Calculated properties

| Crystal | Space group | Functional | Result | experiment |
|---|---|---|---|---|
| tetragonal Sr2Pd4GaSi3 | P-4m2 | DFT (r2SCAN) | reflectance at 450 nm 56 %; reflectance at 550 nm 71 %; reflectance at 633 nm 70 %; reflectance at 650 nm 69 % | - |
| BaCaAsCl | R3m | r2SCAN+rVV10 | energy separation between the two highest valence bands 0.00 eV | - |
| hexagonal Hf5Ge3B | P63/mcm | DFT (r2SCAN) | plasma frequency 2.77 eV; v_F,rms 2.91 ×10⁵ m/s; ρλ 20.7 ×10⁻¹⁶ Ω m²; smallest principal plasma frequency 2.22 eV; maximum plasma frequency 3.62 eV; ρ_0λ along the best axis 12.8 ×10⁻¹⁶ Ω m² | - |
| tetragonal Sc2Ir5GeSi2 | P4/mbm | DFT (r2SCAN) | E_form -0.9 eV atom⁻¹ | - |
| monoclinic CaMn3P2 | C2/m | DFT (r2SCAN) | stiffness coefficient c44 42.8 GPa; stiffness coefficient c55 22.7 GPa; stiffness coefficient c66 53.8 GPa; stiffness coefficient c15 11.9 GPa; stiffness coefficient c25 10.4 GPa; stiffness coefficient c35 22.8 GPa | - |
| monoclinic C14H8CdN4O4 | P21/c | hybrid DFT (HSE06) | computed smallest direct gap 4.55 eV; computed fundamental gap including spin–orbit effects 4.40 eV | - |
| tetragonal Hf2AgIn3 | P4/mmm | DFT (r2SCAN) | bare conduction-electron plasma energy E_p 4.47 eV; minimum unscreened plasma energy over polarizations 3.88 eV; first (lowest) plasmon energy 13.28 eV; solar absorptivity of the opaque material 43 %; visible light transmission (VLT) through a 10 nm film 20 %; hyperbolic bandwidth 0.00 eV | - |
| AgScP2S6 | P-31c | r2SCAN+rVV10 | EFG V_zz (P) -0.57 ×10²¹ V/m²; quadrupole asymmetry parameter for phosphorus 0.00; EFG V_zz (S) 17.2 ×10²¹ V/m²; quadrupole asymmetry parameter for sulfur 0.09; S NQCC (absolute value) 28.9 MHz; highest ν_NQR(S) 14.5 MHz | - |
| monoclinic MgZn2TeO6 | C2/c | DFT (r2SCAN) | 2p-projected electron count per O site in the occupied bands 5.2; VBM-referenced center of mass of the occupied O 2p partial DOS -2.45 eV | - |
| tetragonal LaZnSi2 | I41/amd | DFT (r2SCAN) | 3p-projected electron count per Si site in the occupied bands 3.0; centre of gravity of the occupied Si 3p states with respect to the Fermi energy -3.74 eV | - |
| triclinic YCuSe2 | P1 | DFT (r2SCAN) | average volume per atom 24 Å^3/atom | - |
| cubic HfAg2Zn | Fm-3m | DFT (r2SCAN) | average volume per atom 17 Å^3/atom | - |
| tetragonal ordered Na0.5Li0.5Br | I-42d | r2SCAN+rVV10 | E_form -1.7 eV atom⁻¹ | - |
| orthorhombic La2GeB2O8 | Pbcn | DFT (r2SCAN) | electron DOS mass m_de 1.2 m_0; CB effective density of states at 300 K 3.3e+19 cm⁻³; energy difference between the first and second conduction bands 0.00 eV; effective hole mass 3.7 m_0; hole density-of-states effective mass 5.1 m_0; effective DOS N_v (T = 300 K) 2.9e+20 cm⁻³ | - |
| tetragonal CrAuAl2 | P4/mmm | DFT (r2SCAN) | stiffness coefficient c11 221 GPa; stiffness coefficient c12 95.0 GPa; stiffness coefficient c13 79.5 GPa; stiffness coefficient c33 171 GPa; stiffness coefficient c44 72.6 GPa; stiffness coefficient c66 102 GPa | - |
| tetragonal SrBi3O4Cl3 | I4mm | r2SCAN+rVV10 shifted to the HSE06 gap | n(0) 2.25; electronic contribution to the dielectric constant 5.06; refractive index n (λ = 589 nm) 2.39; static electronic birefringence 0.081; optical anisotropy Δn (589 nm) 0.021; direct absorption onset at α = 1 μm⁻¹ 2.22 eV | - |
| monoclinic RbPu3F10 | C2/m | r2SCAN+U | spontaneous magnetization 0.78 T | - |
| cubic Ba2NiRuO6 | Fm-3m | r2SCAN+U | mean atoms-in-molecules (AIM) charge on Ba 1.60 e; mean atoms-in-molecules (AIM) charge on Ni 1.40 e; mean atoms-in-molecules (AIM) charge on Ru 2.19 e; mean atoms-in-molecules (AIM) charge on O -1.13 e | - |
| monoclinic K5NbO5 | C2/c | r2SCAN+SOC | SOC-induced valence-band spin splitting 0.00 meV; valence-band spin-splitting coefficient α 0.00 eV Å; spin splitting Δ_CB 0.00 meV; conduction band spin splitting parameter α_c 0.00 eV Å | - |
| orthorhombic SrCu2GaAl2 | Cmcm | DFT (r2SCAN) | PDOS(E_F) of strontium 4d orbitals per eV per atom of Sr 0.28; PDOS(E_F) of copper 3d orbitals per eV per atom of Cu 0.050; PDOS(E_F) of gallium 4s orbitals per eV per atom of Ga 0.013; PDOS(E_F) of gallium 4p orbitals per eV per atom of Ga 0.093; PDOS(E_F) of aluminum 3p orbitals per eV per atom of Al 0.21 | - |
| tetragonal K2NaZnH5 | I4/mcm | DFT (r2SCAN) | r2SCAN E_g w/o SOC 3.55 eV | - |
| monoclinic Ba2ZnSbN | P21/m | r2SCAN+rVV10 | hole effective mass along the b axis 0.11 m_0; hole band mass in a direction inclined at 4° to [001] 0.84 m_0; m_h at 4° to the (100) plane normal 9.2 m_0 | - |
| CsNa2Tl3Cl6 | C2/m | r2SCAN+rVV10 shifted to the HSE06 gap | principal refractive index at 589 nm (47° from a) 1.89; index of refraction along b at a wavelength of 589 nm 1.90; refractive index n for 589 nm light polarised at 36° to the c axis 1.91 | - |
| tetragonal Ti3NbNi12 | P4/mmm | DFT (r2SCAN) | PDOS(E_F) of titanium 3d orbitals per eV per atom of Ti 0.80; PDOS(E_F) of niobium 4d orbitals per eV per atom of Nb 2.59; PDOS(E_F) of nickel 3d orbitals per eV per atom of Ni 0.34 | - |
| 9R sodium | R-3m | DFT (r2SCAN) | average volume per atom 38 Å^3/atom | Na (Im-3m): volume = 37.98 Å³/atom (78 K, diffraction) |
| triclinic CsNa2Li4B7O14 | P-1 | DFT (r2SCAN) | G-modulus 28.4 GPa; E 73.3 GPa; Poisson coefficient 0.29; crystal density 2.76 g/cc; incompressibility K 55.5 GPa; elastic anisotropy index Aᵁ 1.4 | - |
| monoclinic CuScTe2 | P2/m | r2SCAN+rVV10 | mean Cu Bader volume 15.1 Å^3; mean Sc Bader volume 11.9 Å^3; mean Te Bader volume 37.0 Å^3 | - |
| monoclinic HfZrC | C2/m | DFT (r2SCAN) | colour parameter L* 72; a* coordinate in CIELAB color space 1; b* (CIELAB color) 10; C* value in CIELAB color space 10 | - |
| triclinic C15H10Br2N2O2 | P-1 | r2SCAN+SOC | SOC-induced valence-band spin splitting 0.00 meV; valence-band spin-splitting coefficient α 0.00 eV Å; spin splitting Δ_CB 0.00 meV; conduction band spin splitting parameter α_c 0.00 eV Å | - |
| Sc2In3Al | Cmmm | DFT (r2SCAN) | stiffness coefficient c11 133 GPa; stiffness coefficient c12 43.1 GPa; stiffness coefficient c13 43.6 GPa; stiffness coefficient c22 124 GPa; stiffness coefficient c23 50.1 GPa; stiffness coefficient c33 121 GPa | - |
| tetragonal ordered TiFeRhIn0.5Ga0.5 | P-4m2 | DFT (r2SCAN) | Rh–Ga nearest-neighbor distance 2.60 Å; Ti–Rh nearest-neighbor distance 2.60 Å; Ti–Fe nearest-neighbor distance 2.62 Å; Fe–In nearest-neighbor distance 2.70 Å | - |
| trigonal Mg3Nb6O11 | P-3m1 | r2SCAN+SOC | SOC-induced valence-band spin splitting 0.00 meV; valence-band spin-splitting coefficient α 0.00 eV Å; spin splitting Δ_CB 0.00 meV; conduction band spin splitting parameter α_c 0.00 eV Å | - |